Simulation summary

Crystal & Space group & System & Functional & Remark & Result & measured \\
\hline
Zn2Pb2SeTe3 & P-4m2 & - & PBEsol0 & - & onset of strong absorption (10 per μm) 2.358 eV; reflectance at 589 nm 31.23 %; refractive index at 589 nm 3.526; extinction coefficient at 589 nm 0.161; refractive index at 193 nm 1.510; extinction coefficient at 193 nm 1.942 & - \\
Ge2SnSiO8 & Pmmm & -2% uniaxial strain along [001] & BLYP & - & calculated band gap 1.56 eV & - \\
Ni4Co & R-3m & - & SevenNet-l3i5 (machine-learned potential) & without LO-TO splitting & top optical phonon 342 cm⁻¹ & - \\
Ba2GeSe4 & P21/m & +3% biaxial strain in the (100) plane & PBEsol & - & mean electron mass 0.32 electron masses & - \\
IrCo3Ni2 & Amm2 & - & SevenNet-0 (machine-learned potential) & - & volume 11.5 Å³ per atom & - \\
CsGeO6Cl & P312 & +1.6% uniaxial strain along [11-20], other dimensions held & r2SCAN & - & mean electron mass 0.74 electron masses & - \\
TaNbSi2P2 & Pm & - & optB86b-vdW & - & density of states within about 0.4 eV of the Fermi level 0.450 states/eV per atom & - \\
CuAl2O4 & Fd-3m & -0.5% uniaxial strain along [111] & PBEsol & - & volume 9.4 Å³ per atom & unstrained CuAl2O4 (Fd-3m): volume 9.40 Å³/atom (diffraction) \\